Computed values

## Al4PAsSb2 (R3m)
LDA results
electron band mass: 0.17 m0

## Ba2Cu2In (Immm)
PBEsol results
volume per atom: 26.6 Å³/atom

## YRh (#11)
N12 results
volume per atom: 20.6 Å³/atom
measured: YRh (Pm-3m): volume 19.77 Å³/atom (diffraction)

## Cd2SeTe (#122)
r2SCAN+SOC results
volume per atom: 31.9 Å³/atom

## BaPbTi3O8 (#8)
SevenNet-l3i5 (machine-learned potential) results
remark: doubtful: the cell and its end members may not have kept one structure
formation energy referenced to the C2/m phases of Pb2Ti3O8 and Ba2Ti3O8: -11.27 meV atom⁻¹

## Cu2Ga2S3Te (#156)
HSE06+D3(BJ) results
calculated VBM–CBM gap: 0.00 eV

## LiCaBO3 (#2)
r2SCAN results
remark: without LO-TO splitting
top zone-centre optical mode: 1273 cm^-1

## Nb2Pt3Zn (#123)
r2SCAN results
volume per atom: 15.5 Å³/atom

## NbPt3 (Pm-3m), -0.5% biaxial strain in the (001) plane
r2SCAN results
volume per atom: 15.6 Å³/atom
measured: unstrained NbPt3 (P21/m): volume 15.35 Å³/atom (diffraction)

## RbLiGeF6 (#149), +2.4% shear, axes [0001] and [1-100]
PBEsol results
static relative permittivity: 5.2

## ZnAl2O4 spinel, under biaxial strain of -3% in the (110) plane
AM05+U results
⟨ε_∞⟩: 3.307
directionally averaged long-wavelength refractive index: 1.818
measured: unstrained ZnAl2O4 (spinel, Fd-3m): refractive index 1.805 (at 589 nm)

## Ca4PdPtAu2P4 (#44)
r2SCAN+SOC results
volume per atom: 20.3 Å³/atom

## LiCuTe (#216)
RPA@r2SCAN results
heat of formation: -0.63 eV per atom

## ScBi3S6 (R-3)
PBEsol results
static relative permittivity: 36.1

## CsCl-type RuAl, -4.5% strain applied along the [111] axis
PBEsol results
remark: without LO-TO splitting
top zone-centre optical mode: 396 cm^-1

## Ge3Sn6C (R3m), at 6 GPa
PBEsol results
remark: without LO-TO splitting
top zone-centre optical mode: 551 cm^-1